DFT-r2SCAN predicts that Li2Se in Pn-3m has an effective mass of electrons of 0.37 m0.
MACE-MPA-0 (machine-learned potential) gives Mo1 Pd8 in I4/mmm (biaxially strained by -0.75% in the (001) plane) a volume per atom of 15.3 Å³/atom.
As measured, unstrained UAsTe (I4/mmm) has a saturation moment per atom of 0.43 μB (magnetization). HISS predicts that UAsTe in P4/nmm (+4.5% biaxial strain in the (001) plane, other dimensions held) has a magnetic moment of 0.68 μB per atom.
In experiments on NpN (Fm-3m), the ordered moment is 1.4 μB (for Np). DFT (LDA) gives neptunium nitride (NpN) in P63mc a near-Fermi-level density of states (DOS, window half-width ≈ 0.2 eV) of 2.371 states/eV per atom, an average electron speed at the Fermi level of 0.546 10⁵ m/s, a spin polarization near EF of 94.39 %, a modulus of rigidity (Hill average) of 17.68 GPa, a VRH-averaged elastic modulus E of 51.01 GPa and a maximum atom-resolved spin moment of 2.803 μB.
DFT-HSE06 gives C14H18Br2At2N2 in P-1 (uniaxial strain ∥ [100]: +1.5%) (remark: doubtful) an effective mass of electrons of 2.64 m0.
DFT (LDA) gives In1 Lu1 N4 Sc2 in P2/m (remark: doubtful: it includes the strain energy of another functional's geometry) a ΔEf of -1.65 eV/atom.
DFT-r2SCAN gives Fe11 Si1 in Cmmm (NSP calculation) a volume per atom of 10.2 Å³/atom.
HSEsol predicts that Mo2ReSnS8 in Amm2 (remark: doubtful: it includes the strain energy of another functional's geometry) has an energy relative to the Pmm2 ordering with 57% unlike pairs of -8.946 meV/atom.